DFT results

Q: What does r2SCAN meta-GGA give for orthorhombic Hf2Zr2Pt3Au (Amm2, no. 38)?
A: The density of states N(E) averaged over approximately E_F ± 0.4 eV is 0.795 states/eV per atom and the energy per atom referenced to the I4mm atomic arrangement is -10.54 meV/atom.

Task: estimate the r2SCAN meta-GGA result for tetragonal Y5Cu4Ga (P4/mmm, no. 123).
Answer: density of states N(E) averaged over approximately E_F ± 0.2 eV 0.574 states/eV per atom

Q: What does rVV10 give for delta-Sb2Te (+1.5% shear, axes [11-20] and [1-100])?
A: The density of states N(E) averaged over approximately E_F ± 0.2 eV is 0.066 states/eV per atom, the E(ε) − E(0) is 0.641 meV/atom and the τ_shear is 0.384 GPa.

Q: What does mBEEF give for Bi3NbO7 (C2221)?
A: The calculated electronic band gap is 2.29 eV.

Q: What does MACE-MPA-0 (machine-learned potential) give for trigonal Cd3Hg2ZnTe6 (P3m1, no. 156)?
A: The G_H is 12.89 GPa, the E_Hill is 34.41 GPa, the single-crystal elastic constant C11 is 53.33 GPa, the single-crystal elastic constant C12 is 29.64 GPa, the single-crystal elastic constant C13 is 20.78 GPa and the single-crystal elastic constant C33 is 63.39 GPa.

Task: estimate the MACE-MPA-0 (machine-learned potential) result for orthorhombic WMn2AlB4 (Pmmm, no. 47).
Answer: mean atomic volume 9.0 A^3/atom

Task: estimate the r2SCAN meta-GGA result for GeIrF6 (P-3).
Answer: largest on-site spin moment 0.266 μ_B

Q: What does MACE-MPA-0 (machine-learned potential) give for Fe5PtPd4 (Cmmm)?
A: The wavenumber of the lowest-lying optical phonon at the Brillouin zone centre (negative if imaginary) is 79.84 1/cm.

In experiments on unstrained MnCoSi (Pnma), the ordered moment is 2.2 μB (powder, for Mn, neutron diffraction).
Q: What does r2SCAN meta-GGA give for orthorhombic MnCoSi (Pnma) (+2% biaxial strain in the (001) plane)?
A: The density of states N(E) averaged over approximately E_F ± 0.4 eV is 0.305 states/eV per atom, the spin polarisation of the electronic states near the Fermi level is -11.44 % and the largest on-site spin moment is 3.472 μ_B.

Task: estimate the r2SCAN+D4 result for GaBN2 (P-6m2) (at 2 GPa).
Answer: mean atomic volume 11.9 A^3/atom

Task: estimate the HSE06 hybrid DFT result for hexagonal HfSSe (P63mc, no. 186) ([1-100] axis strained uniaxially by +0.75%).
Answer: calculated electronic band gap 1.62 eV

Task: estimate the HSE06 hybrid DFT result for tetragonal Cd3NbAu4 (P4/mmm, no. 123).
Answer: K_0 118 GPa

Q: What does rVV10 give for trigonal TiSn2NbS8 (P3m1, no. 156)?
A: The heat of formation is -0.86 eV per atom.

Task: estimate the MACE-MPA-0 (machine-learned potential) result for Sc4PdPt2Ga (R-3m).
Answer: wavenumber of the lowest-lying optical phonon at the Brillouin zone centre (negative if imaginary) 48.75 1/cm

Q: What does MS0 give for Cd4Zn4Se7Te (Pmm2)?
A: The average electron effective mass is 0.10 m_0.

Q: What does DFT (PBEsol) give for tetragonal LaAu2Zn2 (I4/mmm, no. 139)?
A: The heat of formation is -0.55 eV per atom.

Task: estimate the PET-MAD-S 1.6 (machine-learned potential) result for tetragonal CoSn4 (P4/nbm, no. 125) (biaxial ε_∥ = -0.5%, (001) plane).
Answer: E(ε) − E(0) 0.624 meV/atom and ⟨σ_∥⟩ (tension positive) -0.886 GPa

Q: What does r2SCAN meta-GGA give for rhombohedral ordered In0.5Ga0.5As (R-3m, no. 166) ((11-20) in-plane biaxial strain of +1.5%, no out-of-plane cell relaxation)?
A: The density of states N(E) averaged over approximately E_F ± 0.2 eV is 0.550 states/eV per atom, the Fermi velocity averaged over the Fermi surface is 7.431 10⁵ m/s, the E(ε) − E(0) is 4.616 meV/atom and the ⟨σ_∥⟩ (tension positive) is 2.342 GPa.

Task: estimate the DFT (PBEsol) result for tetragonal Ag5F4I (I4/m, no. 87) ((001) in-plane biaxial strain of +2.25%, no out-of-plane cell relaxation).
Answer: E(ε) − E(0) 7.422 meV/atom and ⟨σ_∥⟩ (tension positive) 3.121 GPa

Task: estimate the DFT (PBEsol) result for HfZr3O8 (I-42m) (-0.75% biaxial strain in the (100) plane).
Answer: mean atomic volume 10.9 A^3/atom

Task: estimate the r2SCAN meta-GGA result for trigonal Lu3Cu3SeS5 (P31m, no. 157).
Answer: heat of formation -1.55 eV per atom

Experimentally, unstrained PtS (P42/mmc) has a volume of 18.36 Å³/atom (diffraction).
Task: estimate the DFT-LDA result for tetragonal platinum(II) sulfide (biaxial ε_∥ = -0.75%, (001) plane).
Answer: mean atomic volume 17.8 A^3/atom

Measurements on C2H4N2O2 (P21/c) find a formation enthalpy of -331 kJ/mol (from enthalpy of combustion).
Task: estimate the MACE-MPA-0+D3(BJ) (machine-learned potential) result for C2H4N2O2 (P21/c).
Answer: heat of formation -0.58 eV per atom

Task: estimate the HSE06 hybrid DFT result for Sc4Hf2TlIn (P4/mmm) (+0.75% biaxial strain in the (001) plane).
Answer: calculated electronic band gap 0.00 eV

Task: estimate the DFT (PBEsol) result for rhombohedral Cs4RbCuSb2 (R-3m, no. 166) ([1-100] axis strained uniaxially by -1%).
Answer: average electron effective mass 0.20 m_0

Task: estimate the DFT-LDA result for TiTa3Si2C6 (P3m1) (remark: doubtful: it includes the strain energy of another functional's geometry).
Answer: heat of formation 0.02 eV per atom

Task: estimate the DFT (PBEsol) result for NaGaTe2 (I4/mcm).
Answer: G_H 10.39 GPa, E_Hill 27.47 GPa, single-crystal elastic constant C11 32.04 GPa, single-crystal elastic constant C12 27.10 GPa, single-crystal elastic constant C13 10.57 GPa and single-crystal elastic constant C33 74.34 GPa

Task: estimate the PET-OMat-S (machine-learned potential) result for SnS3 (P4/nmm) (remark: doubtful: it relaxed to a cell whose proportions differ from the given one's by over 8%).
Answer: single-crystal elastic constant C11 112.1 GPa, single-crystal elastic constant C12 49.68 GPa, single-crystal elastic constant C13 1.61 GPa, single-crystal elastic constant C33 5.29 GPa and single-crystal elastic constant C44 -0.57 GPa

Task: estimate the r2SCAN meta-GGA result for rhombohedral SbBPAs (R3m, no. 160).
Answer: mass density 5.227 g/cm^3, mean distance to the closest neighbouring atom 2.138 Å, unit-cell parameter a 3.181 Å, lattice constant c 25.94 Å and mean Sb-site bond distance (CN = 4) 3.034 Å

Q: What does DFT (PBEsol) give for monoclinic ordered Na0.5Li0.5VSe1.5S0.5 (C2/m, no. 12) (biaxial ε_∥ = +1.5%, (001) plane)?
A: The mean atomic volume is 17.2 A^3/atom.

Q: What does MACE-MPA-0 (machine-learned potential) give for rhombohedral In2Al5As6Sb (R3m, no. 160)?
A: The heat of formation is -0.33 eV per atom.

Q: What does DFT (PBEsol) give for tetragonal Ru2CoNiAl4 (P4mm, no. 99)?
A: The mean atomic volume is 12.4 A^3/atom.